- VW4Si10 (vanadium tungsten silicide) (No. 69): r2SCAN meta-GGA cell length a 4.519 Å, b lattice parameter 7.798 Å, unit-cell edge length c 22.57 Å, density ρ 8.911 g cm⁻³, average nearest-neighbor distance 2.579 Å, minimum interatomic distance 2.553 Å
- YB4 (yttrium boride) (No. 127), point defect S_B (site 2 of 3), with 3.12% sulfur: r2SCAN meta-GGA cell length a 7.130 Å, unit-cell edge length c 4.066 Å, average of the 3 shortest interatomic distances from the doping site 1.873 Å, volumetric strain based on volume per atom 1.984 %
- 3R-CaGe2 (No. 166), (11-20) facet, film thickness 3.9 Å: r2SCAN meta-GGA surface energy γ 0.84 J m⁻²
- ordered Cd0.2Hg0.4Zn0.4Se (No. 44), (100) facet, film thickness 4.2 Å: HISS theoretical minimum direct band gap 2.522 eV
- LaTa2Fe3 intermetallic (No. 123): HSE06 hybrid DFT (remark: doubtful: it includes the strain energy of another functional's geometry) E_f 0.53 eV atom⁻¹
- Sc4Sb3S (No. 65): r2SCAN meta-GGA theoretical band-gap energy 0.00 eV
- Nb7Mo5 intermetallic (No. 65), point defect N_i⁰, 24-atom host supercell: HISS DOS near E_F (about ±0.4 eV) 0.539 states/eV per atom
- ordered Cd0.25Zn0.75S0.75Te0.25 (No. 8), (010) facet, film thickness 9.9 Å: HSE06 hybrid DFT average nearest-neighbor distance 2.379 Å, z_max − z_min of the slab's atomic positions 9.268 Å, minimum interatomic distance 2.272 Å
- Ba4SeTe3 (Cmmm), P substituting for Se, 1 in 4: PET-OMat-S (machine-learned potential) substitution energy E_sub 2.61 eV
- MnAu2Al intermetallic (No. 123), point defect Mn_Al⁰, 32-atom cell, μ_i = μ_i(pure element): MACE-MPA-0 (machine-learned potential) (remark: not the ground state) E_form 0.59 eV
- TiTa2WN4 (titanium tantalum tungsten nitride) (No. 156), point defect Pb_Ta (site 1 of 2), 1-in-8 replacement: HSE06 hybrid DFT substitution energy E_sub 7.40 eV
- Hf2SeTe3 (P-3m1), neutral Hf interstitial, 36-atom cell: r2SCAN+D3(BJ) maximum host-atom displacement Δr_max 0.171 Å
- BeV2O6 (beryllium vanadium oxide) (No. 5), point defect Be_i⁰, 36-atom host supercell: r2SCAN+D3(BJ)-ATM (remark: doubtful: differences from other cells or methods may come from unequal k-meshes, smearings or other settings) max. atomic spin moment m_s 0.740 Bohr magnetons
- Ni2B (nickel boride) (No. 62): r2SCAN meta-GGA cell length a 5.204 Å, b lattice parameter 3.202 Å, unit-cell edge length c 6.240 Å
- ZrGe2O6 (No. 162): SevenNet-0 (machine-learned potential) (remark: without LO-TO splitting) highest phonon wavenumber at q = 0 (without LO–TO splitting) 702 cm-1
- Mg3Sc4Cu intermetallic (No. 123), point defect Mg_Sc⁰ (13-fold site), 32-atom cell, μ_i = μ_i(pure element): r2SCAN meta-GGA E_form 0.24 eV
- BaO (barium oxide) (No. 194), (10-10) facet, film thickness 15.6 Å: HSEsol (remark: doubtful: it includes the strain energy of another functional's geometry) surface energy γ 0.51 J m⁻²
- ordered In0.6Al0.4As0.2Sb0.8 (No. 5), (100) facet, film thickness 9.9 Å: HSE06 hybrid DFT average nearest-neighbor distance 2.672 Å, z_max − z_min of the slab's atomic positions 8.646 Å, minimum interatomic distance 2.479 Å
- W3TaS5Te3 (No. 6), point defect Br_S (site 2 of 5), 1-in-10 replacement: r2SCAN meta-GGA DOS near E_F (about ±0.4 eV) 0.298 states/eV per atom
- Ca2RhAl3 (R-3m), La substituting for Ca, 1 in 8: r2SCAN meta-GGA substitution energy E_sub -0.23 eV
- AlGe2Sb (No. 122): r2SCAN meta-GGA elastic stiffness constant C33 96.81 GPa, elastic stiffness constant C44 47.54 GPa, Poisson's ratio from the Hill-averaged bulk and shear moduli 0.234, empirically estimated Vickers hardness 5.745 GPa, longitudinal sound velocity v_l (polycrystalline) 4.870 km/s, v_t (polycrystal) 2.870 km/s
- ordered SnSSe0.75Te0.25 (No. 8): r2SCAN meta-GGA theoretical maximum gap around the Fermi energy 0.357 eV, theoretical electronic gap between occupied and empty levels 0.357 eV
- δ-SnAu (No. 194), point defect Be_Au, 1-in-16 replacement: r2SCAN meta-GGA cell length a 4.363 Å, unit-cell edge length c 5.516 Å, average of the 8 shortest interatomic distances from the doping site 2.736 Å, volumetric strain based on volume per atom -1.149 %
- TlFeS2 (thallium iron sulfide) (No. 12), (100) facet, film thickness 10.1 Å: mBEEF (remark: not the ground state; doubtful) vacuum work function 4.25 eV
- Ca2NbPt3Ge4 (calcium niobium platinum germanide) (No. 115): r2SCAN meta-GGA DOS near E_F (about ±0.4 eV) 0.418 states/eV per atom
- ordered ScAs0.5Sb0.5 (No. 194), point defect Te_Sb, 1-in-8 replacement: r2SCAN+D3(BJ)+SOC (remark: doubtful: it includes the strain energy of another functional's geometry) substitution energy E_sub -0.96 eV
- ordered Ba0.25Ca0.75RuO3 (No. 6): r2SCAN meta-GGA (remark: doubtful: it includes the strain energy of another functional's geometry) formation energy referenced to the Pnma phases of CaRuO3 and BaRuO3 -12.65 meV atom⁻¹
- CsGaS3 (cesium gallium sulfide) (No. 14): GW (G₀W₀@r2SCAN) theoretical maximum gap around the Fermi energy 4.706 eV, theoretical electronic gap between occupied and empty levels 4.706 eV [measured: band gap 2.78 eV (powder, optical absorption edge)]
- Ga7As5Sb2 (No. 1): r2SCAN meta-GGA theoretical maximum gap around the Fermi energy 0.450 eV, theoretical electronic gap between occupied and empty levels 0.450 eV
- MgIn3Sn2, (010) film, about 14 Å thick (on the ordered crystal's own axes): GGA-PBEsol (remark: doubtful) DOS near E_F (about ±0.2 eV) 0.517 states/eV per atom
- CsRb2ScF6 (cesium rubidium scandium fluoride) (No. 225): HSE06 hybrid DFT average volume per atom 22.2 Å³/atom
- Hf4PtPd intermetallic (No. 123), point defect Ti_Hf (next to 9 Hf, 1 Pd and 4 Pt), with 12.5% titanium: SCAN DOS near E_F (about ±0.4 eV) 0.565 states/eV per atom